monoclinic Rb2GeSe3 (C2/m) by r2SCAN meta-GGA -> average volume per atom 34.9 Å³/atom [expt.: volume 33.99 Å³/atom (diffraction)]
PbGe3Se4 (R3m) by r2SCAN+rVV10 -> average volume per atom 25.6 Å³/atom
rhombohedral Sc7In8NbF48 (R-3) by PBE0 -> average volume per atom 16.9 Å³/atom
monoclinic Y5Cu2 (C2/c) by r2SCAN meta-GGA -> average volume per atom 26.7 Å³/atom